Calculated properties

At the PBEsol level, YRhSi3 (I4mm) shows a mass density of 5.53 g cm⁻³ and a total DOS at the Fermi energy of 0.31 per eV per atom. At the PBEsol level, SrPtSb (P-6m2) shows a formation energy of -0.93 eV per atom. According to r2SCAN, for the best-conducting or the mean polarisation, ordered Sr0.5Ca0.5Pd (Fm-3m) has a lowest plasmon energy (best-conducting or mean polarization) of 9.53 eV. According to HSE06, SiAsH (P3m1) has a calculated band gap Eg of 2.67 eV. At the an optimally tuned hybrid (PBE-based) level, LiAg3Br4 (Pm-3m) shows a tuned short-range Fock exchange fraction α of 40.3 % and a spread of the Wannier function used for tuning of 1.82 Å². According to r2SCAN, scheelite-type lanthanum arsenate (temperature: 300) has a max. principal κL (300 K, BTE, r2SCAN) of 6.91 W/m·K, a lowest principal lattice thermal conductivity at 300 K from the phonon Boltzmann equation with r2SCAN force constants of 5.16 W/m·K, a ratio of largest to smallest principal lattice thermal conductivity at 300 K from the phonon Boltzmann equation at the r²SCAN level of 1.34, an isotopically pure average lattice thermal conductivity at 300 K (r2SCAN, BTE) of 6.33 W/m·K, a mean relative phonon linewidth at 300 K (BTE, r2SCAN) of 1.3 % and a coherence fraction κC/(κP + κC) at 300 K from r2SCAN BTE calculations of 4 %. At the DD-r2SCANH with spin-orbit coupling level, wurtzite-derived magnesium germanium nitride shows a calculated band gap Eg of 4.90 eV. In experiments on MgGeN2 (Pna21), the band gap is 4.28 eV (film, optical transmittance). According to HSE06, on the structure from r2SCAN+rVV10, of the electrons alone, at long wavelengths, CsAu3S2 (P-3m1) has a birefringence Δn calculated with HSE06 of 0.360 and a n_HSE06 of 2.279. At the LAK level, RaSrSi (Pnma) shows a mass density of 4.92 g cm⁻³. At the PBEsol level, YAu2Si2 (I4/mmm) shows a mean atomic volume of 18.0 A^3/atom. At the r2SCAN+rVV10 level, BaAu2 (P6/mmm) shows a highest Drude plasma frequency along any direction of 4.61 eV and a largest minus smallest principal plasma frequency of 1.40 eV. At the r2SCAN+rVV10 level, CsTa3Te3 (Immm) shows a formation energy of -0.46 eV per atom. At the r2SCAN level, sulvanite-type copper tantalum selenide shows an electron effective mass for density of states calculations of 2.657 m0, an effective electron mass mn* in the direction of lowest mass of 1.096 m0, an effective electron mass mn* in the direction of largest mass of 1.096 m0, a splitting between the lowest and next conduction bands at the conduction band minimum of 0.67 eV, a DOS effective mass md* for holes of 1.872 m0 and a minimum eigenvalue of the hole effective-mass tensor of 0.826 m0. At the HSE06 level, CsYSCl2 (P4/mmm) shows a calculated Eg^dir of 3.32 eV. According to r2SCAN, LiOs2Rh2 (R-3m) has a mean atomic volume of 13.9 A^3/atom. According to HSE06, NbSeCl3 (P2/c) has a calculated band gap Eg of 1.84 eV. At the at 0 K, r2SCAN level, NaVWO6 (Cm) shows a max. clamped EO coefficient rij of 5.39 pm/V, a clamped (n³r)_max of 41.5 pm/V and a maximum clamped EO figure of merit n³r/εr (εr in the field direction) of 3.31 pm/V. At the r2SCAN+D4 level, Ta2BSe2 (P63/mmc) shows a mean atomic volume of 18.7 A^3/atom. At the r2SCAN+rVV10 level, Cu5AuTa2Se8 (P-42m) shows a static εr of 7.3. According to r2SCAN+U, Li4WO5 (I4) has a formation energy of -2.34 eV per atom. At the r2SCAN+rVV10 level, AgPO3 (C2221) (no spin) shows a mass density of 4.17 g cm⁻³ and a cohesive energy Ec of 4.74 eV per atom. At the a learned potential, quasi-harmonic to first order, on a structure that the potential relaxed and DFT didn't level, Sr4LaRh6P6 (Im-3m) shows a thermal expansion coefficient along the c axis at 300 K from a machine-learned potential of 10.8 ppm/K. According to r2SCAN, UB2O6 (C2) has an electronic part of the relative permittivity (εel) of 3.20. According to HSE06, CaHg2TiF6 (Fm-3m) has a calculated band gap Eg of 2.03 eV. According to r2SCAN, LiSnSb (F-43m) (wavelength: 250, thickness: 10) has a lowest of the three principal plasma energies of 2.91 eV, an energy of the lowest plasmon mode of 4.69 eV, an energy width ΔE of the transparent range above the lowest plasmon resonance of 0.00 eV, a 250 nm reflectivity of 22 %, a negative of the ratio of the real to the imaginary part of the permittivity at 250 nm of 0.00 and a CIELAB L* of 95. According to r2SCAN, CaLa3Zn4Te2 (R-3m) has an rms group velocity of electrons at the Fermi energy of 2.88 10⁵ m/s and an intermediate plasma frequency ωp normalized to the smallest ωp of 1.9. At the r2SCAN, of the electrons alone, at long wavelengths level, K2BeSiO4 (I-4) shows an index of refraction (n) of 1.627 and an optical anisotropy Δn of 0.007. According to HSE06, SrCO3 (strontium carbonate) (P63mc) has a calculated Eg^dir of 6.14 eV. At the r2SCAN level, BaCa2GeF2 (P-3m1) shows an energy above the lowest-energy combination of other phases of 86 meV atom⁻¹. At the r2SCAN level, CsTlTi2O5 (Cm) shows a calculated band gap Eg of 3.53 eV. At the r2SCAN+rVV10 level, BaGe5 (Imma) shows a mass density of 5.94 g cm⁻³, an energy above the lowest-energy combination of other phases of 104 meV atom⁻¹, a cohesive energy Ec of 3.97 eV per atom and a total DOS at the Fermi energy of 0.23 per eV per atom. According to r2SCAN+rVV10, PbTe (P63/mmc) has a mass density of 7.98 g cm⁻³, an energy above the lowest-energy combination of other phases of 44 meV atom⁻¹ and a cohesive energy Ec of 3.23 eV per atom. Experiment gives PbTe (Fm-3m) a cohesive energy of 465 kJ/mol (heats of formation). Experiment gives PbTe (altaite, Fm-3m) a density of 8.2459 g/cm³ (298 K, X-ray).